Computed values

PW91 predicts that LaLuZr2O7 in Imma, no. 74 (remark: doubtful: it includes the strain energy of another functional's geometry) has a ΔE_mix vs. Fd-3m La2Zr2O7 and Fd-3m Lu2Zr2O7 of 5.868 meV atom⁻¹.
revTPSS predicts that Ga5AlP3N3 in Cm, no. 8 (remark: doubtful: it includes the strain energy of another functional's geometry) has a ΔE_mix vs. Cm Ga5AlN6 and Cm Ga5AlP6 of 159.4 meV atom⁻¹.
PBE predicts that double perovskite Ba2LiOsO6 (remark: doubtful) has a mean density of states in a window of roughly ±0.4 eV centred on EF of 0.388 states/eV per atom and a spin polarization ratio near the Fermi energy of 30.83 %.
LDA gives ordered Hg0.25Mg0.75S0.5Se0.5 in P3m1, no. 156 (remark: doubtful: it includes the strain energy of another functional's geometry) a formation energy per atom of -1.07 eV atom⁻¹.
MACE-MPA-0 (machine-learned potential) gives a neutral B vacancy (V_B) in BP in Imm2, no. 44 (biaxially strained by -1.2% in the (110) plane, supercell of 32 atoms, boron-rich) a formation energy of 2.26 eV.
In experiments on PbBi2Te4 (R-3m), the band gap is 0.23 eV (an indirect gap, at 17 K, by angle-resolved photoemission, on a single crystal). rVV10 predicts that a neutral Pb antisite on the Te site (Pb_Te) (3-fold site) in rucklidgeite (PbBi2Te4) (supercell size: 28 atoms) has a calculated widest band gap in the vicinity of the Fermi level of 0.253 eV and a calculated ε(lowest unoccupied) − ε(highest occupied) of 0.000 eV.
Experiment gives GeTe (R3m) an electron affinity of 4.2 eV (2e+20 carriers per cm³, from Al-Al2O3-GeTe junction, tunnelling). LDA gives a 2D slab of GeTe in Ibam, no. 72 (layer count 1) a conduction band minimum below the vacuum level of 4.84 eV.
PBE+D3(BJ) gives ReSTe in R3m a formation energy per atom of -0.10 eV atom⁻¹.
LDA predicts that ordered Ge0.375Si0.625 in Cm, no. 8 has a calculated widest band gap in the vicinity of the Fermi level of 0.477 eV and a calculated ε(lowest unoccupied) − ε(highest occupied) of 0.477 eV.
rev-vdW-DF2 gives a 2D slab of HfSnS4 in C2/m, no. 12 (2-layer-thick film) (remark: doubtful: the k-points may have missed a band edge, or a crossing of bands) a conduction band minimum below the vacuum level of 6.45 eV.
RPBE predicts that Al6As5P in P31m, no. 157 has a directionally averaged hole effective mass (harmonic mean) of 0.314 m0.
PET-OMat-S (machine-learned potential) predicts that In on the Si site (In_Si) in ordered Ge0.75Si0.25O2 in Cmmm, no. 65 (1/4 substitution) has a substitutional energy of 5.41 eV.
PBEsol predicts that VPtNi in C2/c has an average volume per atom of 12.7 Å³ per atom.
PBEsol predicts that Cd on the In site (Cd_In) (site 4 of 4) in In2GaP2As in P3m1, no. 156 (1/12 substitution) (remark: doubtful) has a substitutional energy of 0.85 eV.
In the lab, WP (MnP-type, Pnma) shows a density of 12.3 g/cm³. PBEsol predicts that WP in I41md has an a-axis lattice constant of 3.211 Å, a lattice constant c of 11.11 Å, a D_calc of 12.45 g/cc, a nearest-neighbor distance averaged over all atoms of 2.448 Å and a minimum distance between any two atoms of 2.448 Å.
MACE-MPA-0 (machine-learned potential) gives a neutral Au vacancy (V_Au) in AuMn in Pm-3m, no. 221 (supercell of 32 atoms, under manganese-rich conditions) a formation energy of 1.27 eV.
LDA predicts that a neutral S antisite on the Se site (S_Se) (site 2 of 3) in ZrPtSSe3 in P3m1, no. 156 (24-atom supercell, referenced to the pure elements) (remark: doubtful: it includes the strain energy of another functional's geometry) has a formation energy of -0.52 eV.
Experimentally, Si0.5Ge0.5 (alloy, amorphous) has an optical gap of 1.45 eV (film, hydrogenated a-Si,Ge:H, about 50 at.% Ge, glow discharge, Tauc plot). HSE06@PBE gives the (110) facet of zinc-blende Si0.5Ge0.5 (4.0 Å layer with hydrogen surface passivation) a calculated VBM–CBM gap of 2.84 eV.
rev-vdW-DF2 gives a 2D slab of 1T-TiSe2 (3-layer-thick film) a mean density of states in a window of roughly ±0.2 eV centred on EF of 0.309 states/eV per atom.
PBE predicts that the (110) facet of MnFe in P4/mmm, no. 123 (thickness t = 3.4 Å) (remark: doubtful) has a mean density of states in a window of roughly ±0.2 eV centred on EF of 2.086 states/eV per atom.
vdW-DF-cx predicts that SnPt2SSe5 in Cm (remark: doubtful: it includes the strain energy of another functional's geometry) has a formation energy per atom of -0.39 eV atom⁻¹.
r2SCAN predicts that a neutral H interstitial in MgCdSe2 in P3m1 (36-atom cell) has a maximum host-atom displacement of 0.622 Å.
PBE gives the (110) facet of Si3Ge2C3 in Fmm2, no. 42 (thickness t = 9.5 Å) (remark: doubtful: it includes the strain energy of another functional's geometry) a surface energy of 1.54 J/m^2.
PW91 predicts that the (010) surface of Nb3TiO8 in Cmmm (6.9 Å film) has an E_vac − EF of 4.11 eV.
PBE predicts that GaAlO3 in R32, no. 155 has an average high-frequency dielectric constant of 3.810, a polarization-averaged long-wavelength refractive index of 1.952 and an extraordinary minus ordinary refractive index of -0.026.
MACE-MPA-0+D3(BJ) (machine-learned potential) predicts that a neutral Se-on-Te antisite (site 5 of 5) in Sb4Te5Se in P1 (30-atom cell, from the pure elements) has a formation energy of -0.21 eV.
r2SCAN gives TaNb3PN3 in Pm, no. 6 a D_calc of 9.129 g/cc, a nearest-neighbor distance averaged over all atoms of 2.277 Å, an a-axis lattice constant of 5.299 Å, a lattice constant b of 3.051 Å, a lattice constant c of 5.992 Å and a β (conventional cell) of 90.06 degrees.
PBE predicts that a neutral Ge vacancy (V_Ge) (site 7 of 7) in Ge7Si5 in P1, no. 1 (supercell of 24 atoms, under silicon-rich conditions) has a formation energy of 2.38 eV.
AM05 gives Ga on the Si site (Ga_Si) in willemite-II Si3N4 (1/12 substitution) a net spin magnetic moment per cell of 1 μ_B and a highest spin moment of any atom of 0.096 μ_B.
PBE predicts that the (11-20) surface of CuPt-ordered InAlP2 in R3m (6.1 Å film) has a conduction band minimum below the vacuum level of 4.78 eV.
rev-vdW-DF2 gives the (001) facet of γ-TaNO (thickness t = 19.2 Å) a conduction band minimum below the vacuum level of 4.55 eV.
Experimentally, bulk CaS (NaCl type, Fm-3m) has a band gap of 4.43 eV (single crystal, 2 K, indirect, X conduction band to Gamma valence band). WC gives the (001) surface of rock-salt CaS in Fm-3m (8.5 Å film) a calculated VBM–CBM gap of 2.37 eV.